Experiment gives Ga2Pt (Fm-3m) a volume of 17.21 Å³/atom (diffraction). Within rSCAN, CaF2-type Ga₂Pt is found to have an atomic volume of 17 Å³/atom.

Within PBEsol, SnGe₅N₈ (Pm) is found to have an atomic volume of 13 Å³/atom.

Within LDA, MgZnO2 (P-4m2) (-2% biaxial strain in the (001) plane) is found to have an atomic volume of 11 Å³/atom.

FeErYSe₄ (Cmc2₁) was studied in PBE, where its E_form equals -1.6 eV/atom.

Within PBE0, TaInS₂Se₂ (Pm) (+0.5% biaxial strain parallel to (100)) is found to have a theoretical Eg of 1.3 eV.

AlGa₂As₃ (I4̄m2) was studied in GLLB-SC, where its theoretical Eg equals 1.6 eV.

ZnMgSi₂N₄ (Pc) (external pressure of 5 GPa) was studied in PBEsol, where its average electron effective mass equals 0.36 m_e.

Sn₅HfN₈ (F4̄3m) was studied in PBEsol, where its atomic volume equals 13 Å³/atom.